DFT results

compound, space group, case, functional, remark, result, experiment
ferberite (FeWO4), P2/c, -1% uniaxial strain along [001], PET-OMat-S (machine-learned potential), -, volume 11.8 Å^3/atom, unstrained FeWO4 (P2/c): volume 11.26 Å³/atom (diffraction)
MoW, No. 166, external pressure of 9 GPa, WC, "doubtful: the k-mesh, or the interpolation on it, may be too coarse", electronic density of states near the Fermi level (within about 0.2 eV) 0.770 states/eV per atom; mean Fermi speed 6.900 10⁵ m/s, -
AlB₅N₆, No. 155, under biaxial strain of +1% in the (0001) plane, MACE-MPA-0+D3(BJ) (machine-learned potential), -, strain-induced change in total energy 5.145 meV atom⁻¹; mean in-plane stress σ∥ (positive = tensile) 8.657 GPa, -
Ca2ZrSnO6, I4/m, -, DFT-PBE, -, electron effective mass 0.55 m_e, -
Zr5C2N3, C2/m, -, DFT-PBEsol, -, electronic density of states near the Fermi level (within about 0.2 eV) 0.275 states/eV per atom, -
PtCo, No. 221, -, LAK, -, volume 14.5 Å^3/atom, PtCo (P4/mmm): volume 13.34 Å³/atom (diffraction)
copper(II) oxide, No. 131, [100] axis strained uniaxially by +1%, PET-OMat-S (machine-learned potential), -, strain-induced change in total energy 0.561 meV atom⁻¹; tension-positive uniaxial stress 1.559 GPa, -
Bi₂Sb₂Se₃STe₂, No. 160, -, PET-OMAD-S+D3(BJ) (machine-learned potential), -, volume 26.8 Å^3/atom, -
tungsten trisulphide, No. 130, -, DFT (r2SCAN), doubtful: it includes the strain energy of another functional's geometry, ΔEf -0.38 eV/atom, -
BeCd3Zn2S6, P3m1, -, DFT-PBEsol, -, lowest zone-centre optic mode frequency (negative when imaginary) 30.46 cm-1; average ε∞ 6.114; zero-frequency electronic refractive index (directional average) 2.473, -
GaBP2, P-4m2, -, PW91, -, orientationally averaged effective hole mass (harmonic average) 0.245 m_e, -
beta-sodium disulfide, -, under biaxial strain of +1% in the (0001) plane, CHGNet 0.3.0 (machine-learned potential), -, strain-induced change in total energy 0.473 meV atom⁻¹; mean in-plane stress σ∥ (positive = tensile) 0.311 GPa, -
baddeleyite-type TaNO, -, -, SevenNet-0 (machine-learned potential), -, volume 10.9 Å^3/atom, volume 10.66 Å³/atom (diffraction)
Al₃InAs₃Sb, No. 46, -, PBE+D3(BJ), -, ΔEf -0.26 eV/atom, -
beta-GaSe, P63/mmc, -, GW (G0W0 from PBE), "doubtful: the step to a band edge, which was taken from another method's bands, may not hold here", calculated electronic band gap 1.56 eV, band gap 2.0 eV
rock-salt scandium monosulfide, -, "+1.5% biaxial strain parallel to (110), zero out-of-plane strain", DFT (r2SCAN), without LO-TO splitting, highest optical phonon frequency at Γ 302 cm-1, -
Al₂InSc₂N₅, No. 71, [100] axis strained uniaxially by +1.5%, PET-OMat-S (machine-learned potential), -, strain-induced change in total energy 2.811 meV atom⁻¹; tension-positive uniaxial stress 5.442 GPa, -
praseodymium sesquioxide, No. 191, -, hybrid DFT (HSE06), -, largest local spin magnetic moment μ_spin 1.898 μB, -
PbSiS₄, No. 115, -, SevenNet-l3i5+D3(BJ) (machine-learned potential), without LO-TO splitting, highest optical phonon frequency at Γ 533 cm-1, -
AlNaTe₂, No. 140, -, hybrid DFT (HSE06), -, calculated minimum vertical band gap 1.992 eV, -
polar orthorhombic zirconium oxide, -, external pressure of 7.5 GPa, HSE06@PBE, -, calculated electronic band gap 5.99 eV, ZrO2 (P21/c) at ambient pressure: band gap 5.5 eV
AsPS₃, No. 12, cell parameters taken from AsPSe₃, PBE+D3(BJ), -, lowest zone-centre optic mode frequency (negative when imaginary) -155.7 cm-1, -
In4Ga3P6As, R3m, -, LAK, -, orientationally averaged effective hole mass (harmonic average) 0.306 m_e, -
ScYSi₂O₇, No. 15, "C2 ordered phase, 33% dissimilar pairs", hybrid DFT (HSE06), -, calculated electronic band gap 6.46 eV, -